Computed values

PBEsol+U gives cesium hexachlorocerate(IV) [Fm-3m] an isotropic aggregate VS of 1.198 km s⁻¹ and a ΘD (elastic) of 124.6 K.

DFT-HSE06 predicts that Rh2CoBi [I4/mmm] (spins parallel) has a calculated band-gap energy of 0.00 eV.

TM predicts that BaNiGe2 [R-3m] (remark: doubtful: it includes the strain energy of another functional's geometry) has a formation enthalpy of -0.54 eV per atom.

DFT (LDA) gives Cr5Fe3 [Cmmm] (remark: doubtful) a wavenumber of the lowest-lying optical phonon at the Brillouin zone centre (negative if imaginary) of 130.4 cm-1.

DFT-PBEsol gives La2PdPtGe2N2 [P-4m2] (+1.6% uniaxial strain along [110]) an atomic volume of 17.3 Å3/atom.

DFT-HSE06 gives Cu2ZnSiSSe3 [Cm] a calculated band-gap energy of 1.81 eV.

DFT-PBEsol gives Ba2GdSbO6 [Fm-3m] (remark: doubtful) a hole effective mass (harmonic mean over directions) of 1.195 m₀.

rMS-RPBEl predicts that NbCo4Ge3 [I4/mmm] has a magnetic moment of 0.36 Bohr magnetons per atom.

PBEsol+DMFT predicts that Ti4CoAu3 [P4/mmm] has a largest long-lived d-shell local moment in the paramagnetic state of 0.619 Bohr magnetons, a max. instantaneous d moment of 1.721 Bohr magnetons and a ratio of the quasiparticle effective mass to the band mass of 1.534.

In the lab, CN (Pnnm) shows a bulk modulus of 365 GPa (single crystal, single-crystal XRD on decompression). MACE-MPA-0 (machine-learned potential) predicts that CN [Pnnm] has a bulk modulus B of 283 GPa.

PBEsol+U predicts that GdAgOSe [P4/nmm] has an atomic volume of 18.0 Å3/atom.

DFT-PBEsol gives Mn3FeAl4 [P4/mmm] a wavenumber of the lowest-lying optical phonon at the Brillouin zone centre (negative if imaginary) of 128.6 cm-1.

DFT (LDA) gives LaMnNP [P4/nmm] (remark: doubtful) an atomic volume of 14.1 Å3/atom.

DFT-PBEsol predicts that Ba3Pb5O8 [I4mm] has a strong-absorption onset (α = 10 μm⁻¹) of 2.529 eV, a R(589 nm) of 27.75 %, a refractive index at a wavelength of 589 nm of 3.200, an absorption index k at 589 nm of 0.275, a refractive index at a wavelength of 193 nm of 1.555 and an absorption index k at 193 nm of 1.432.

DFT-PBEsol predicts that ZnSc4As4S [R3m] has a calculated band-gap energy of 1.11 eV.

HSE06+D3(BJ) predicts that CH3N3O2Se [P-1] (at 8 GPa) has a calculated Eg (direct) of 4.972 eV.

DFT-r2SCAN gives SnPb2Se3 [P-3m1] a theoretical density of 7.409 g/cm^3, an avg. NN distance rNN of 3.053 Å, a lattice parameter along the a axis of 4.332 Å, a unit cell dimension c of 10.62 Å and a ⟨d⟩ from the Se site to its 6 NNs of 3.064 Å.

DFT-r2SCAN gives ThCu2Sb2 [P-3m1] an atomic volume of 23.6 Å3/atom.

DFT-PBEsol predicts that PtGe4S3Te2 [I4mm] has a wavenumber of the lowest-lying optical phonon at the Brillouin zone centre (negative if imaginary) of -132.8 cm-1.

r2SCAN-L predicts that La2Ni4AlSi3 [P-4m2] (remark: doubtful: it includes the strain energy of another functional's geometry) has a formation enthalpy of -0.72 eV per atom.

DFT-PBEsol gives PdCrO4 [Cmmm] (spins parallel) a lattice parameter along the a axis of 6.274 Å, a lattice parameter b of 6.326 Å, a unit cell dimension c of 2.990 Å, a theoretical density of 6.224 g/cm^3 and an avg. NN distance rNN of 1.881 Å.

DFT-PBEsol gives cobalt antimony sulfide [P2_1/c] a formation enthalpy of -0.46 eV per atom.

DFT-r2SCAN gives Cr4Al11 [P-1] (P = 12 GPa) (remark: doubtful: the cells may differ in a second way, such as a distortion that only some of them made, so their differences needn't come from the stated change) a DOS near EF (about ±0.4 eV) of 0.386 states/eV per atom, a spin polarisation in the vicinity of the Fermi level of -23.25 % and a maximum local spin moment of 0.983 Bohr magnetons.

DFT-PBEsol gives Ba2Sc2P2O [I4/mmm] a DOS near EF (about ±0.2 eV) of 0.665 states/eV per atom.